Simulation summary

* Y2CdS4 in I-42d: GGA-PBE volume per atom 24.7 Å³ per atom
* FePt in R-3m: GGA-PBEsol volume per atom 13.5 Å³ per atom; vs experiment: FePt (P4/mmm): volume 13.70 Å³/atom (diffraction)
* β-Ti: r²SCAN volume per atom 17.3 Å³ per atom; vs experiment: volume 17.68 Å³/atom (298 K, diffraction)
* InGaS3 in R3c, biaxial ε_∥ = +3%, (0001) plane: SevenNet-l3i5+D3(BJ) (machine-learned potential) volume per atom 21.1 Å³ per atom
* ordered CuSn0.5Ge0.5O3 in R3, pressure: 4 GPa: MACE-MPA-0 (machine-learned potential) volume per atom 10.7 Å³ per atom
* trigonal Se in P3221: PET-OMat-S (machine-learned potential) volume per atom 29.9 Å³ per atom; vs experiment: volume 27.10 Å³/atom (diffraction)
* 27R-SiC, +1.5% [0001] uniaxial strain: MACE-MPA-0 (machine-learned potential) volume per atom 10.7 Å³ per atom; vs experiment: unstrained SiC (27-layer polytype, R3m): volume 10.34 Å³/atom (diffraction)
* Ni2PdIn3 in Cmmm, biaxial ε_∥ = +1%, (001) plane: r²SCAN volume per atom 18.5 Å³ per atom